When Hf at a substitutional site in hcp Co (No. 194) (site fraction 1/36) is calculated with MACE-MPA-0 (machine-learned potential), the energy of substitution is -0.07 eV. When the (001) surface of WCo8 (I4/mmm) (3.5 Å film) is calculated with HSEsol, the calculated energy gap is 0.00 eV. When Ru3Rh4Co7 (P3m1) is calculated with GGA-PBEsol, the single-crystal elastic constant C13 is 160.0 GPa, the single-crystal elastic constant C33 is 465.1 GPa, the single-crystal elastic constant C44 is 107.0 GPa, the maximum atom-resolved spin moment is 1.749 μ_B and the Poisson's ratio (Voigt–Reuss–Hill average) is 0.288. We ran GGA-PBEsol on MgBePo₂ (No. 115) and found that its bulk modulus B_0 is 40 GPa. We ran optPBE-vdW on the (311) surface of L12 Ni3Fe (Pm-3m) (6.3 Å film) and found that its magnetic moment is 1.20 μB per atom. We ran GGA-PBEsol on Nb₁₁Mo (No. 65) (remark: without LO-TO splitting) and found that its highest-frequency Γ mode without LO–TO splitting is 230 cm^-1. We ran r²SCAN on the (1 1 0) face of antifluorite Rb₂O (thickness t = 4.7 Å) and found that its CBM depth below vacuum is 0.96 eV. When Lu substituting for Y (12-fold site) in Y3Cu4Si4 (C2/m) (1 in 9) is calculated with GGA-PBEsol, the density of states within about 0.4 eV of the Fermi energy is 0.248 states/eV per atom. When the (1 0 1) face of HfTa₄Nb₅ (No. 123) (thickness t = 9.7 Å) is calculated with GGA-PBEsol, the work function φ is 3.81 eV. When the (0001) face of CrAl₃ (No. 194) (thickness t = 9.1 Å) is calculated with PBEsol+SOC, the density of states within about 0.2 eV of the Fermi energy is 0.541 states/eV per atom, the maximum atom-resolved spin moment is 2.161 μ_B and the maximum absolute m_orb over all atomic sites is 0.007 μ_B. When a neutral Cu-on-Pb antisite in CuPbAsO4 (P-1) (28-atom cell) is calculated with GGA-PBEsol, the M_tot per cell is 1 μ_B and the maximum atom-resolved spin moment is 0.407 μ_B. When a neutral Zn vacancy (site 1 of 3) in Ca6Zn5Ga (Cmmm) (36-atom cell) is calculated with r²SCAN, the average nearest-neighbor outward relaxation at the defect site is -0.013 Å and the largest atomic shift in the host crystal is 0.127 Å. When Mo₂V₂S₃Se₅ (No. 6) is calculated with r²SCAN+D3(BJ)-ATM, the density of states within about 0.4 eV of the Fermi energy is 0.491 states/eV per atom. When Ir substituting for Co in Hf5Co2Pt (Fmmm) (1 in 8) is calculated with SOGGA, the density of states within about 0.4 eV of the Fermi energy is 1.060 states/eV per atom. We ran GGA-PBEsol on a (10-10) film of MgY₃N (film thickness ~8 Å, {211}-oriented with respect to the parent cubic axes, Sc in place of the outermost Y) and found that its density of states within about 0.2 eV of the Fermi energy is 1.024 states/eV per atom. We ran r²SCAN on a substitutional O impurity at the N site (site 2 of 2) in Nb₆CN₂ (No. 149) (site fraction 1/6) and found that its cell length a is 5.336 Å, its cell length c is 4.971 Å, its mean dopant-site bond length (CN = 6) is 2.197 Å and its volumetric strain based on volume per atom is 0.043 %. We ran GAM on a neutral Se-site vacancy (next to 1 Cu, 2 Sc and 1 Zr) in ScCuZrSe₄ (No. 74) (28-site supercell, all Δμ = 0 relative to the elemental phases) (remark: doubtful: it includes the strain energy of another functional's geometry) and found that its defect formation energy is 2.57 eV. We ran HSE06+D3(BJ) on neutral antisite I on the Br sublattice in Y₂O₂BrI (No. 99) (48-site supercell, all Δμ = 0 relative to the elemental phases) (remark: doubtful: it includes the strain energy of another functional's geometry) and found that its defect formation energy is 0.36 eV. We ran HSE on a (110) film of Au₂Al (approximately 8 Å thick, with Ga on the outermost Al sites) (remark: doubtful) and found that its density of states within about 0.2 eV of the Fermi energy is 0.304 states/eV per atom. When a substitutional Ba impurity at the Sr site in SrY₂O₄ (No. 63) (site fraction 1/4) is calculated with HSE (remark: doubtful: it includes the strain energy of another functional's geometry), the energy of substitution is 0.46 eV. We ran GGA-PBEsol on neutral antisite Fe on the Ge sublattice (site 2 of 3) in ZrFe₆Ge₆ (No. 191) (39-site supercell) (remark: not the ground state) and found that its density of states within about 0.4 eV of the Fermi energy is 0.962 states/eV per atom, its degree of spin polarisation around E_F is -34.30 %, its M_tot per cell is 27.74 μ_B and its maximum atom-resolved spin moment is 2.787 μ_B. We ran WC on a substitutional vanadium impurity at the Nb site (site 2 of 2) in Nb₂Mo₂CN₃ (No. 156) (doped with 25% vanadium) and found that its density of states within about 0.4 eV of the Fermi energy is 0.459 states/eV per atom. We ran MEAM (force field) on Pd₄Ni (No. 139) and found that its lowest ω_opt(Γ) (< 0 if imaginary) is 83.43 cm^-1. We ran SevenNet-0 (machine-learned potential) on Mn₆Co₅Ni (No. 71) and found that its isotropic shear modulus μ (Hill approximation) is 27.92 GPa, its Young's modulus (Voigt–Reuss–Hill average) is 76.97 GPa, its Poisson's ratio (Voigt–Reuss–Hill average) is 0.379, its longitudinal wave velocity of the polycrystalline aggregate is 4.319 km s⁻¹, its v_t (polycrystal) is 1.910 km s⁻¹ and its Debye temperature derived from elastic moduli is 277.7 K. We ran PET-OMAD-S (machine-learned potential) on SnGe₄S₄Te (No. 160) and found that its atomic volume is 21.5 Å^3/atom. When La₂ZnVO₆ (No. 148) is calculated with N12, the calculated largest eigenvalue gap in the neighborhood of the Fermi level is 1.772 eV and the calculated HOMO-LUMO energy gap ΔE_HL is 0.106 eV. When a neutral Sn-site vacancy (site 3 of 4) in SiSn (No. 156) (32-atom cell, Sn-rich growth conditions) is calculated with GGA-PBEsol, the defect formation energy is 1.98 eV. When Ti4BiN2S (P-6m2) is calculated with HSE, the calculated energy gap is 0.00 eV. We ran HSE on a neutral Ga-site vacancy (site 3 of 5) in InGa₅P₄As₂ (No. 6) (24-site supercell, all Δμ = 0 relative to the elemental phases) (remark: doubtful: it includes the strain energy of another functional's geometry) and found that its defect formation energy is 3.63 eV. When HfSi (No. 15) is calculated with SevenNet-0 (machine-learned potential), the isotropic shear modulus μ (Hill approximation) is 56.36 GPa, the Young's modulus (Voigt–Reuss–Hill average) is 150.9 GPa, the Poisson's ratio (Voigt–Reuss–Hill average) is 0.338, the longitudinal wave velocity of the polycrystalline aggregate is 4.805 km s⁻¹, the v_t (polycrystal) is 2.375 km s⁻¹ and the Debye temperature derived from elastic moduli is 307.7 K. When a (10-10) film of CoAuSn4 (about 8 Å thick ({211} on the underlying cubic axes), with Sb for the outermost Sn) is calculated with r²SCAN (remark: doubtful: a label or description may not fit the structure that was computed), the density of states within about 0.2 eV of the Fermi energy is 0.497 states/eV per atom. When D022 TaNi₃ (No. 139) is calculated with r²SCAN, the atomic volume is 12.0 Å^3/atom. In experiments on it, the volume is 12.26 Å³/atom (diffraction).